Simulation summary

Tb₂GeB₂O₈ (Pbcn)
functional: r2SCAN
remark: without LO-TO splitting
top optical phonon: 1152 cm-1

Tl₃NbS₄ (I4̄3m)
functional: r²SCAN+rVV10
remark: without LO-TO splitting
top optical phonon: 420 cm-1

C₁₂H₁₂N₂O₆ (P1̄)
functional: r²SCAN+rVV10
remark: without LO-TO splitting
top optical phonon: 3239 cm-1

Mn3SbTe3 (P63/m)
functional: r²SCAN+rVV10
remark: without LO-TO splitting
top optical phonon: 210 cm-1

SrLaON (Pmma)
functional: r2SCAN
remark: without LO-TO splitting
top optical phonon: 492 cm-1

RbTa(PO₄)₂ (C2/m)
functional: r2SCAN
remark: has imaginary modes; without LO-TO splitting
top optical phonon: 1295 cm-1

Ag₃F₄ (P6₃/m)
functional: r2SCAN
remark: without LO-TO splitting
top optical phonon: 316 cm-1

K₂NaVF₆ (R3̄m)
functional: r²SCAN+U
remark: has imaginary modes; without LO-TO splitting
top optical phonon: 557 cm-1

La₃Al₂RhO₉ (P3̄m1)
functional: r2SCAN
remark: has imaginary modes; without LO-TO splitting
top optical phonon: 809 cm-1

spinel MnSc₂Se₄
functional: r2SCAN
remark: without LO-TO splitting
top optical phonon: 299 cm-1

Ba₃IrO₆ (Fm3̄m)
functional: r2SCAN
remark: has imaginary modes; without LO-TO splitting
top optical phonon: 777 cm-1

SrCoN₃ (C2/m)
functional: r2SCAN
remark: without LO-TO splitting
top optical phonon: 1935 cm-1

CsLiN2H4S2O6 (P-1)
functional: r2SCAN
remark: without LO-TO splitting
top optical phonon: 3477 cm-1

MnScInSe₃ (Cmcm)
functional: r²SCAN+rVV10
remark: has imaginary modes; without LO-TO splitting
top optical phonon: 286 cm-1

K₂Zn₄Mn₂Si₄O₁₅ (Imm2)
functional: r²SCAN+U
remark: without LO-TO splitting
top optical phonon: 1060 cm-1

Ba₂CaV₂O₈ (R3̄m)
functional: r2SCAN
remark: has imaginary modes; without LO-TO splitting
top optical phonon: 938 cm-1

MgWTe₃O₁₂ (P2)
functional: r2SCAN
remark: has imaginary modes; without LO-TO splitting
top optical phonon: 870 cm-1

Ag₂MnTi₂S₆ (P3̄1m)
functional: r²SCAN+U
remark: without LO-TO splitting
top optical phonon: 327 cm-1

Co3FeSe4 (Cm)
functional: r2SCAN
remark: has imaginary modes; without LO-TO splitting
top optical phonon: 276 cm-1

CuAl₂CrTi₂S₈ (Cm)
functional: r²SCAN+U
remark: without LO-TO splitting
top optical phonon: 420 cm-1

Fe₂CoGe (F4̄3m)
functional: r2SCAN
remark: without LO-TO splitting
top optical phonon: 273 cm-1

rhodonite (MnSiO₃) (P1̄)
functional: r²SCAN+U
remark: without LO-TO splitting
top optical phonon: 1130 cm-1

Cu₃GeF₈ (C222)
functional: r2SCAN
remark: has imaginary modes; without LO-TO splitting
top optical phonon: 621 cm-1

CaNb₃O₆ (Immm)
functional: PBEsol+U
remark: without LO-TO splitting
top optical phonon: 671 cm-1

rock-salt CsF (Fm-3m)
functional: r2SCAN
remark: without LO-TO splitting
top optical phonon: 124 cm-1
measured: CsF (Fm-3m): highest zone-centre phonon 127 cm⁻¹ (film, far-infrared transmission)

K₄EuP₂S₈ (Ibam)
functional: r²SCAN+rVV10
remark: without LO-TO splitting
top optical phonon: 580 cm-1

Na₂PdC₂ (P3̄m1)
functional: r2SCAN
remark: without LO-TO splitting
top optical phonon: 1886 cm-1
measured: highest zone-centre phonon 1862 cm⁻¹ (powder, Raman)

Sb₂Se (P3̄m1)
functional: r²SCAN+rVV10
remark: without LO-TO splitting
top optical phonon: 190 cm-1

Cs₂TlMoF₆ (Fm3̄m)
functional: r²SCAN+U
remark: has imaginary modes; without LO-TO splitting
top optical phonon: 523 cm-1

SrNiO₃ (P6₃mc)
functional: r²SCAN+U
remark: without LO-TO splitting
top optical phonon: 678 cm-1

orthorhombic Pb₂MgWO₆
functional: r2SCAN
remark: without LO-TO splitting
top optical phonon: 859 cm-1

CdRh2O4 (Fd-3m)
functional: r2SCAN
remark: without LO-TO splitting
top optical phonon: 623 cm-1